First-principles data

strontium titanium oxide SrTi2O5 [Pnma] by HSE06 hybrid DFT => theoretical E_g^dir 4.79 eV, theoretical band gap with SOC 4.77 eV, ρ 4.19 g/cm³, formation energy with respect to competing phases 5 meV/atom
sulvanite NbCu3S4 [P-43m] by r2SCANh => theoretical E_g^dir 2.96 eV, theoretical band gap with SOC 2.47 eV, ρ 4.11 g/cm³, formation energy with respect to competing phases -78 meV/atom
ordered Mg0.8Hg0.2Se [I-4m2] by r2SCAN+rVV10 => theoretical E_g^dir 1.86 eV
SrBiO2(NO3) [Cm] by HSE06 hybrid DFT => theoretical E_g^dir 3.51 eV, theoretical band gap with SOC 3.27 eV
calcium vanadium oxide CaV3O8 [P21/m] by HSE06 hybrid DFT => theoretical E_g^dir 1.94 eV
ZnMg2SeS2 [Cmc21] by HSE06 hybrid DFT => theoretical E_g^dir 3.81 eV
BaYCuTe3 [Cmcm] by HSE06 hybrid DFT => theoretical E_g^dir 1.52 eV, theoretical band gap with SOC 0.91 eV
BaAl2O(BO3)2 [R32] by HSE06 hybrid DFT => theoretical E_g^dir 6.45 eV; vs expt.: optical gap 6.19 eV
MoSmO4Cl [C2/m] by HSE06 hybrid DFT (remark: 4f levels left out) => theoretical E_g^dir 4.42 eV, theoretical band gap with SOC 4.04 eV
rock-salt PbSe [Fm-3m] by HSE06 hybrid DFT => theoretical E_g^dir 0.75 eV, theoretical band gap with SOC 0.18 eV; vs expt.: smallest direct gap 0.29 eV (rocksalt, 300 K, direct), band gap 0.28 eV (direct)
cation-ordered wurtzite WZn3N4 by r2SCANh => theoretical E_g^dir 3.97 eV, theoretical band gap with SOC 3.76 eV, ρ 7.45 g/cm³, formation energy with respect to competing phases -186 meV/atom; vs expt.: band gap 4.0 eV (powder, diffuse reflectance)
AlCdSbTe [R3m] by HSE06+D3 => theoretical E_g^dir 2.01 eV, theoretical band gap with SOC 1.75 eV, ρ 5.30 g/cm³, formation energy with respect to competing phases 17 meV/atom
hexagonal ZnIn2S4 [P-3m1] by HSE06 hybrid DFT => theoretical E_g^dir 1.04 eV; vs expt.: ZnIn2S4 (hexagonal, P63mc): optical gap 2.44 eV (powder, hydrothermal flower-like particles about 1 um across, approximate value, UV-vis diffuse reflectance)
K2Pb2Ge2O7 [P-3] by HSE06 hybrid DFT => theoretical E_g^dir 4.38 eV, theoretical band gap with SOC 4.05 eV
yttrium tantalum nitride YTa3N6 [P21/m] by HSE06 hybrid DFT => theoretical E_g^dir 0.97 eV, theoretical band gap with SOC 0.97 eV
Ga2Mg2Se2S3 [P-3m1] by HSE06 hybrid DFT => theoretical E_g^dir 2.52 eV
perovskite ZrBaS3 [Pnma] by HSE06 hybrid DFT => theoretical E_g^dir 1.82 eV, theoretical band gap with SOC 1.77 eV; vs expt.: band gap 1.94 eV (powder), band gap 1.81 eV (distorted perovskite, ceramic, 300 K, photoluminescence)
strontium zirconium oxide SrZrO3 [Cmcm] by r2SCAN meta-GGA => theoretical E_g^dir 4.11 eV
silver niobium oxide AgNb3O8 [P21/c] by HSE06 hybrid DFT => theoretical E_g^dir 3.32 eV, theoretical band gap with SOC 3.20 eV
YSBr [Pmmn] by HSE06 hybrid DFT => theoretical E_g^dir 3.88 eV
CaGe2O5 [Cmce] by HSE06 hybrid DFT => theoretical E_g^dir 4.35 eV, theoretical band gap with SOC 4.35 eV
HgAg2SiSe4 [Pc] by HSE06 hybrid DFT => theoretical E_g^dir 1.40 eV, theoretical band gap with SOC 1.34 eV
ordered Mg0.25Zn0.75Se [I-42m] by HSE06 hybrid DFT => theoretical E_g^dir 2.68 eV, theoretical band gap with SOC 2.54 eV
gadolinium manganese oxide Gd2Mn2O7 [Fd-3m] by HSE06 hybrid DFT => theoretical E_g^dir 2.48 eV